DFT results

| Crystal | Space group | Case | Method | Remark | Calculated band gap [eV] | measured |
|---|---|---|---|---|---|---|
| Ba6NiAu | P-31c | shear strain of +2.25% between the [1-100] and [0001] directions | HISS | - | 0.0 | - |
| CoPt | P-3m1 | - | DFT (PBEsol) | - | 0.0 | CoPt (P4/mmm): band gap = 0 eV (metallic, no gap) |
| Ta2Mo4C3 | C2/m | - | DFT (PBEsol) | - | 0.0 | - |
| Sc2S3 | Fddd | - | PBE0 | - | 2.7 | band gap = 2.8 eV |
| TaS2 | R-3m | at a pressure of 4 GPa | M06-SX | - | 0.0 | - |
| Na2BeSnP2 | P3m1 | on the lattice of Na2BeGeP2 | DFT (r2SCAN) | - | 0.9 | - |
| hexaiodobenzene (C6I6) | - | under biaxial strain of -1.5% in the (001) plane | rVV10 | - | 0.9 | - |
| Na2MnS2 | Ibam | on the lattice of Na2CoS2 | DFT (LDA) | - | 0.0 | - |
| SrPd4O8 | R-3m | - | HISS+SOC | doubtful | 0.9 | - |
| Ir2GaB | Cmcm | - | vdW-DF-C09 | - | 0.0 | - |
| NbRu5CoAl5 | I-4m2 | at a pressure of 12 GPa | hybrid DFT (HSE06) | - | 0.0 | - |
| IrAl8 | I4/mmm | at a pressure of 10 GPa | hybrid DFT (HSE06) | - | 0.0 | - |
| ZrNb2Ti3Ge2Si | Amm2 | under biaxial strain of +2.4% in the (010) plane | SCAN | - | 0.0 | - |
| Co2AlSi2 | P-3m1 | under biaxial strain of -1% in the (0001) plane | hybrid DFT (HSE06) | - | 0.0 | - |
| ordered In0.6Al0.4As0.4Sb0.6 | Cm | under biaxial strain of -1% in the (001) plane | AK13 | - | 1.0 | - |
| W3Pt | Pm-3n | in the Nb3Pt lattice | hybrid DFT (HSE06) | - | 0.0 | - |
| WAlSe4 | Cmmm | - | hybrid DFT (HSE06) | - | 0.0 | - |
| KLiCdSe2 | C2/m | - | r²SCAN+rVV10 | - | 2.0 | - |
| SrPbF6 | R-3 | on the lattice of SrSnF6 | hybrid DFT (HSE06) | - | 6.0 | - |
| GaAl2B2Sb5 | R3m | - | MGGAC | - | 0.2 | - |
| ordered In0.2Al0.8P0.2Sb0.8 | I-4 | - | M05 | - | 2.5 | - |
| In6N2P3Sb | Pm | - | OFR2 | - | 0.0 | - |
| Li2MgBr4 | Cmmm | uniaxial ε_[010] = +1.6%, ε_⊥ = 0 | hybrid DFT (HSE06) | - | 5.8 | - |
| Zr8Pt | I4/mmm | in the Ta8Pt lattice | DFT (PBEsol) | - | 0.0 | - |
| BaZrTi2O7 | C2 | - | DSH | - | 6.9 | - |
| LuNiIn2 | Cmcm | - | SCAN+rVV10 | - | 0.0 | - |
| Mg3HgZn2S6 | P1 | Cm chemical order, 33% hetero-pairs | hybrid DFT (HSE06) | - | 2.9 | - |
| C28H18N2O2 | P2_1/c | - | rev-vdW-DF2 | - | 0.5 | C28H18N2O2 (P21/c): optical gap = 1.7 eV (film, UV-vis absorption edge) |
| La2Sn2O7 | Fd-3m | under uniaxial strain of +3% in the [110] direction | GW (G₀W₀@r²SCAN) | - | 4.4 | unstrained La2Sn2O7 (pyrochlore, Fd-3m): band gap = 4.5 eV |
| RbCd4Bi3 | P4/mmm | - | MN12-L | - | 0.0 | - |
| C14H14N4O4 | P-1 | - | DD-r²SCANH | - | 4.9 | - |
| HfGeO4 | C2/m | in the TiGeO4 lattice | DFT (PBEsol) | - | 3.6 | - |